First-principles data

According to r²SCAN, RhTaO4 [I4_1md, #109] has an enthalpy of formation of -2.18 eV/atom.

According to r²SCAN, TcAlGe(110) surface [P4/mmm, #123] has an E_surf of 1.76 J/m^2.

At the r2SCAN+rVV10 level, CaCdSe2 [R-3m] shows a shear modulus of 30 GPa and a Young's modulus of 78 GPa.

According to r2SCAN+rVV10, GeSiB5(20-1) surface [C2, #5] has an ionisation energy of 4.80 eV.

At the r²SCAN level, YW2Si2C [P4/mmm, #123] shows a bulk modulus B0 of 199 GPa.

At the r²SCAN level, FeSb2 [Pnnm] shows a bulk modulus B0 of 82 GPa. When it is measured, the bulk modulus is 84 GPa (orthorhombic marcasite-type, high-pressure compression experiment).

At the r²SCAN level, Mg3BiN [P63/mmc] (remark: the magnetic order is undecided) shows a largest local moment of 0.06 μB, a Js of 0.01 T and an absolute value of the spin polarization at EF of 55 %.

According to r²SCAN, demicheleite-(I) (BiSI) [Pnma, #62] has a mass density of 6.22 g/cm^3 and an atomisation energy per atom of 2.65 eV/atom. In the lab, it shows a density of 6.75 g/cm³ (paraelectric phase I, X-ray density).

According to DD-RSH-CAM, orthorhombic BeSiN2 has a calculated VBM–CBM gap of 7.51 eV.

According to HSE06, pyrochlore Bi2Sn2O7 [Fd-3m] has an enthalpy of formation of -1.42 eV/atom.

At the r²SCAN level, InAlO3(011) surface [Pna2_1, #33] shows an E_surf of 1.13 J/m^2.

According to HSE06, AgGaSi2As4 [I-4, #82] has a calculated VBM–CBM gap of 0.89 eV.

According to HSE06 with independent particles, at long wavelengths, Y2Cr3O12 [C222, #21] (wavelength: 193) has a n(0) (HSE06, IPA) of 1.93 and a zero-frequency IPA birefringence from the HSE06 band structure of 0.075.

According to DD-r2SCANH with spin-orbit coupling, GaSbSe3 [R3m, #160] has an offset of the lowest direct gap above the band gap computed with DD-r²SCANH of 0.14 eV.

At the r²SCAN level, the (101) surface of ScCuSi2As4 [I-4] (remark: perhaps lowered by a distortion) shows an E_surf of 0.78 J/m^2.

According to r2SCAN+rVV10, NiPtS2Br2 [P-3m1, #164] has a cell volume per atom of 20.9 A^3/atom.